Simulation summary

Ba3Au2Zn2P4 (P-3m1), -3% biaxial strain in the (0001) plane / optPBE-vdW / DOS near E$_F$ (about ±0.4 eV) 0.204 states/eV per atom / average in-plane stress (σ$_{xx}$ + σ$_{yy}$)/2 (tensile > 0) -3.497 GPa
B2 InY (Pm-3m) / PBEsol / bulk modulus B$_0$ 65 GPa
LaYAl$_2$O$_6$ (Imm2, No. 44) / r2SCAN / electron band mass 0.77 m_e
Sc$_2$IrNi$_2$Pt (C2/c, No. 15), shear strain of +2.25% between the [001] and [010] directions / vdW-DF-C09 / DOS near E$_F$ (about ±0.4 eV) 0.866 states/eV per atom
CoPt2Cu2 (P-3m1), +1.2% uniaxial strain along [0001] / r2SCAN / DOS near E$_F$ (about ±0.2 eV) 0.670 states/eV per atom / spin polarization around the Fermi energy -49.37 % / maximum site-projected spin moment 2.081 μB / elastic strain energy 1.479 meV atom⁻¹ / stress along the uniaxial loading direction (positive for tension) 3.140 GPa
LaFeO$_3$ (R$\bar{3}$c, No. 167) / PBEsol+SOC / DOS near E$_F$ (about ±0.2 eV) 0.560 states/eV per atom / maximum site-projected spin moment 2.590 μB / maximum absolute site-resolved orbital moment m$_{orb}$ 0.060 μB; vs experimental value: LaFeO3 (Pnma): ordered moment = 4.4 μB (for Fe, 110 K, neutron powder diffraction)
Zr$_3$Ta$_2$AlC$_2$ (P3m1, No. 156) / HSE06 / calculated bandgap energy 0.00 eV
CoTe (P4/nmm, No. 129) / r2SCAN+rVV10 / calculated bandgap energy 0.00 eV
C$_{28}$H$_{22}$O$_2$S$_4$ (P2$_1$/c, No. 14) / RS-DDH / calculated bandgap energy 2.04 eV
CsMnFeCl6 (P-31m) / PBEsol / net spin moment 1.00 Bohr magnetons per atom
rhombohedral Al$_4$C$_3$, shear strain of +3.38% between the [0001] and [11$\bar{2}$0] directions / PBEsol / calculated bandgap energy 1.17 eV; vs experimental value: unstrained Al4C3 (R-3m): band gap = 2.3 eV (single crystal, optical absorption)
La$_2$Rh$_4$FeAs$_3$ (P$\bar{4}$m2, No. 115) / HSE06 / DOS near E$_F$ (about ±0.2 eV) 0.326 states/eV per atom
FeCoPt$_2$Ni$_2$ (P$\bar{6}$m2, No. 187), 2 GPa / MS-PBEl / DOS near E$_F$ (about ±0.2 eV) 0.717 states/eV per atom / spin polarization around the Fermi energy -59.12 % / maximum site-projected spin moment 3.097 μB
Ag$_3$NbSe$_2$Te$_2$ (Fmm2, No. 42), with the lattice vectors of K$_3$NbSe$_2$Te$_2$ / r2SCAN+rVV10+SOC / electron band mass 0.93 m_e
RuPtPdSi$_3$ (P4mm, No. 99) / PBEsol / DOS near E$_F$ (about ±0.2 eV) 0.411 states/eV per atom
CaScSeS (R3m, No. 160) / PBEsol / DOS near E$_F$ (about ±0.2 eV) 0.431 states/eV per atom / average Fermi velocity 4.939 10⁵ m/s
YPd$_2$Mg$_3$ (P6/mmm, No. 191), with the lattice vectors of YNi$_2$Mg$_3$ / HSE03 / DOS near E$_F$ (about ±0.2 eV) 0.470 states/eV per atom
BaCa$_2$Sn (Cmcm, No. 63), (001) in-plane biaxial strain of +0.8% / PBEsol / DOS near E$_F$ (about ±0.2 eV) 0.553 states/eV per atom / elastic strain energy 0.397 meV atom⁻¹ / average in-plane stress (σ$_{xx}$ + σ$_{yy}$)/2 (tensile > 0) 0.262 GPa
Cu$_3$PSe$_4$ (I$\bar{4}$2m, No. 121) / vdW-DF3-opt1 (remark: without LO-TO splitting) / highest Γ-point phonon frequency 341 cm^-1
MgZn5Se6 (R3) / r2SCAN / electron band mass 0.14 m_e
SiSe$_2$ (C2/m, No. 12) / SOGGA / G$_{Hill}$ 32.84 GPa / Hill Young's modulus E$_H$ 83.66 GPa / Poisson's ratio (Hill) 0.274 / longitudinal acoustic velocity (polycrystalline average) 4.524 km s⁻¹ / S-wave velocity of the polycrystalline material 2.524 km s⁻¹ / Debye temperature from elastic wave velocities 308.4 K
In$_5$SiS$_4$ (I4/m, No. 87), with the lattice vectors of Sc$_5$SiS$_4$ / BLYP / DOS near E$_F$ (about ±0.2 eV) 0.223 states/eV per atom
SiH$_3$F$_2$NOS (P$\bar{1}$, No. 2), 0.5 GPa / HSE06+D3 / unit-cell edge length a 5.394 Å / lattice constant b 6.769 Å / c 7.265 Å / ρ 1.840 g cm⁻³ / mean distance to the closest neighbouring atom 1.470 Å
Ag (Im$\bar{3}$m, No. 229), 2.5 GPa / HSE06 / volume per atom 17.5 Å³/atom; vs experimental value: Ag (Fm-3m) at ambient pressure: volume = 16.87 Å³/atom (diffraction)